Crystal	Symmetry	System	Theory	Remark	Result	measured
Ni<sub>16</sub>Rh<sub>3</sub>IrW<sub>4</sub>	P-43m	-	SG4	-	N(E) within ~0.4 eV of E<sub>F</sub> 1.060 states/eV per atom	-
ZnPt<sub>2</sub>Rh	Cmmm	substitutional Co impurity at the Rh site, 1 in 8	PBEsol	-	N(E) within ~0.4 eV of E<sub>F</sub> 0.770 states/eV per atom; spin polarization P close to the Fermi level -5.93 %; total spin magnetic moment of the cell 1.32 μB; largest single-site spin moment (m<sub>max</sub>) 1.586 μB	-
GeP	-	Si substituting for P in a sheet, 1 in 18	PBEsol	-	total spin magnetic moment of the cell 1 μB; largest single-site spin moment (m<sub>max</sub>) 0.176 μB	-
Sn<sub>2</sub>GaIn	P4/mmm	substitutional Zn impurity at the Ga site, 1 in 8	r2SCAN	doubtful: the k-mesh, or the interpolation on it, may be too coarse	substitutional energy 0.66 eV	-
AlNiRuTi	F-43m	neutral Ni vacancy, 32-atom cell	r2SCAN	-	average displacement of first-nearest-neighbor atoms away from the defect site -0.086 angstrom; largest displacement magnitude among host-lattice atoms 0.131 angstrom	-
2H-gallium phosphide	-	-	r2SCAN	-	cell length a 3.843 angstrom; cell length c 6.334 angstrom	GaP (P63mc): a = 3.839, c = 6.34 Å (nanostructure, powder X-ray diffraction)
Ag3VSe4	P-43m	-	SCAN0	-	computed widest gap in the density of states around E<sub>F</sub> 2.456 eV; computed gap between the highest occupied and lowest unoccupied levels 2.456 eV	-
NiInF<sub>6</sub>	R-3	substitutional Pb impurity at the In site, 1 in 4	LDA	-	computed widest gap in the density of states around E<sub>F</sub> 0.285 eV; computed gap between the highest occupied and lowest unoccupied levels 0.000 eV	-
Nb<sub>3</sub>Ca<sub>2</sub>O<sub>8</sub>	C2/m	substitutional Sb impurity at the Nb site (site 2 of 2), 1 in 6	r2SCAN+SOC	doubtful: the average over energy may be far from the value at the Fermi level itself, and can even change the other way	N(E) within ~0.4 eV of E<sub>F</sub> 0.201 states/eV per atom	-
Hf2ZrCo9	C2/m	neutral Co vacancy (site 3 of 3), 36-atom cell	r2SCAN	-	N(E) within ~0.4 eV of E<sub>F</sub> 0.996 states/eV per atom; spin polarization P close to the Fermi level -47.19 %; total spin magnetic moment of the cell 32.49 μB; largest single-site spin moment (m<sub>max</sub>) 1.868 μB	-
BaO<sub>6</sub>Br<sub>2</sub>	C2/c	-	r2SCAN+rVV10	-	ΔE<sub>f</sub> -0.87 eV atom⁻¹	formation enthalpy -752.7 kJ/mol, or -0.8668 eV/atom (compiled standard thermochemical table)
Zn<sub>3</sub>CdTe<sub>4</sub> (010) surface	Cm	4.4 Å film	HISS+SOC	-	conduction band minimum below the vacuum level 2.80 eV	-
Bi<sub>2</sub>In<sub>3</sub>Au<sub>9</sub>Sb	R3	-	r2SCAN	-	density 12.82 g/cm³; average nearest-neighbor distance 2.767 angstrom; cell length a 8.062 angstrom; cell length c 18.34 angstrom; Bi–neighbour distance averaged over the 11 closest atoms 3.232 angstrom; Sb–neighbour distance averaged over the 11 closest atoms 3.198 angstrom	-
MgZn2CdSSeTe2	P1	-	PBEsol	-	excess enthalpy over a mechanical mixture of P-4 Zn<sub>2</sub>Cd<sub>2</sub>SSeTe<sub>2</sub> and P-4 Mg<sub>2</sub>Zn<sub>2</sub>SSeTe<sub>2</sub> -0.621 meV atom⁻¹; harmonic mean of the directional hole effective masses 0.299 m0	-
Zr6C5	C2/m	N substituting for C (site 1 of 3), 1 in 15	r2SCAN	-	cell length a 5.779 angstrom; b-axis length 9.983 angstrom; cell length c 5.774 angstrom; mean dopant–neighbour distance over the 6 closest atoms 2.331 angstrom; relative change in volume per atom -0.502 %	-
Zn<sub>2</sub>HfMg	Fm-3m	substitutional Li impurity at the Mg site, 1 in 8	PBEsol	-	substitutional energy -0.09 eV	-
Pd<sub>3</sub>Mo (11-20) surface	R-3m	4.1 Å film	vdW-DF-cx	-	N(E) within ~0.2 eV of E<sub>F</sub> 1.343 states/eV per atom	-
Al<sub>6</sub>Pt<sub>2</sub>WNb<sub>3</sub>	R3m	-	AM05	-	computed energy gap 0.00 eV	-
Zn<sub>2</sub>C<sub>2</sub>P<sub>3</sub>N	Cc	-	PBEsol	-	average volume per atom 19.9 Å³ per atom	-
Ti<sub>2</sub>ZrScP<sub>2</sub>	I4mm	-	MACE-MPA-0 (machine-learned potential)	without LO-TO splitting	highest Γ-point phonon frequency 327 cm^-1	-
MoMnInC	P-3m1	Mg substituting for Mn, 1 in 8	HSE06	-	N(E) within ~0.4 eV of E<sub>F</sub> 0.363 states/eV per atom; spin polarization P close to the Fermi level 1.44 %; total spin magnetic moment of the cell 23.95 μB; largest single-site spin moment (m<sub>max</sub>) 3.748 μB	-
SnAg<sub>2</sub>BaS<sub>3</sub>Se	P1	substitutional Mn impurity at the Ag site (site 2 of 2), 1 in 8	r2SCAN+rVV10	-	computed gap between the highest occupied and lowest unoccupied levels 0.059 eV	-
Sn<sub>3</sub>Se<sub>4</sub>	R-3m	two-dimensional crystal, 2 layers	rVV10	-	cleaving energy 0.46 J/m²	-
CaSrNaKBr<sub>6</sub>	R3	-	r2SCAN	-	computed energy gap 5.24 eV	-